* Cs3Bi7Se12 (Cm), +2% strain along [100], no Poisson relaxation: PBEsol mean nearest-neighbour distance 2.955 Å, minimum distance from Se to its nearest neighbors 2.790 Å, maximum first-shell Se–neighbour separation r_max 3.177 Å
* Ta5B2Si (I4/mcm), constrained to the V5B2Si lattice: WC calculated band gap E_g 0.00 eV
* Al8P7As (R3): PBEsol average volume per atom 18.9 Å^3/atom
* KAgVF6 (F-43m): PBE maximum atom-resolved spin moment 1.057 μ_B
* cubic TiS2 (Fd-3m), under 4 GPa: HSEsol calculated band gap E_g 0.00 eV [experiment: TiS2 (P-3m1): band gap = 0.3 eV (give or take 0.1, an indirect gap, at an unstated temperature, by angle-resolved photoemission, on a nearly stoichiometric sample)]
* AgAu2N (P4/mmm): LAK calculated E_g (direct) 0.955 eV
* MgScTe2I (I-4m2): PBEsol average electron effective mass 0.64 m₀
* Cu2CoNi (I-4m2): PET-OMat-S (machine-learned potential) (remark: without LO-TO splitting) highest optical phonon frequency at Γ 271 cm^-1
* 2H-AgGaO2 (P63/mmc): PBE unit-cell parameter a 3.039 Å, unit-cell parameter c 12.52 Å, ρ 6.951 g/cm³, mean nearest-neighbour distance 2.049 Å
* Ga3PSb2 (P3m1), +1% uniaxial strain along [11-20]: PBEsol average volume per atom 25.8 Å^3/atom
* Os (P63/mmc), +1.5% biaxial strain in the (0001) plane: PBEsol (remark: without LO-TO splitting) highest optical phonon frequency at Γ 224 cm^-1
* Sr2Tl2NP (Pmmm), under 2 GPa: PBEsol density of states within about 0.2 eV of the Fermi energy 0.500 states/eV per atom
* Cd2HfSnO6 (C2/m): SevenNet-0+D3(BJ) (machine-learned potential) average volume per atom 12.6 Å^3/atom
* CuGaSeTe (Cc), (100) biaxial strain, ε_∥ = +2%, ε_⊥ = 0: PBE mean nearest-neighbour distance 2.526 Å, minimum distance from Cu to its nearest neighbors 2.478 Å, maximum first-shell Cu–neighbour separation r_max 2.626 Å
* Sr2TiZrS6 (P4/mmm): PBEsol average volume per atom 22.7 Å^3/atom
* InSbSe2Te (R3m), (0001)-plane biaxial strain: -1%: PBE+D3(BJ) unit-cell parameter a 4.080 Å, unit-cell parameter c 28.38 Å, ρ 6.359 g/cm³, mean nearest-neighbour distance 2.844 Å, minimum distance from Se to its nearest neighbors 2.802 Å, maximum first-shell Se–neighbour separation r_max 2.999 Å
* VFeCoGe (F-43m): LDA total magnetic moment per atom 0.48 μB/atom [experiment: VFeCoGe (alloy, Im-3m): saturation moment per atom = 0.4481 μB (100 K, magnetization isotherm to 3 T)]
* HgCdSe2 (P3m1): HSEsol calculated band gap E_g 0.49 eV
* ordered Hf0.4Ti0.6N (C2/m), (001)-plane biaxial strain: -2.4%: SevenNet-0 (machine-learned potential) average volume per atom 10.3 Å^3/atom
* ordered GeSe0.5Te0.5, 2D sheet, in-plane ε_xx = ε_yy = +1%: LDA CBM depth below vacuum 3.92 eV
* 6H-LiBa3Ru2O9: HSE06 (remark: not the ground state) calculated band gap E_g 0.00 eV
* CsNaMnO3 (Cmcm): PBE+U average volume per atom 15.8 Å^3/atom
* wurtzite InSb: PBE E_form -0.11 eV/atom [experiment: InSb (F-43m): formation enthalpy = -30.5 kJ/mol]
* ordered Hg0.5Zn0.5Te (P-4m2): PET-MAD-S 1.6 (machine-learned potential) E_form -0.40 eV/atom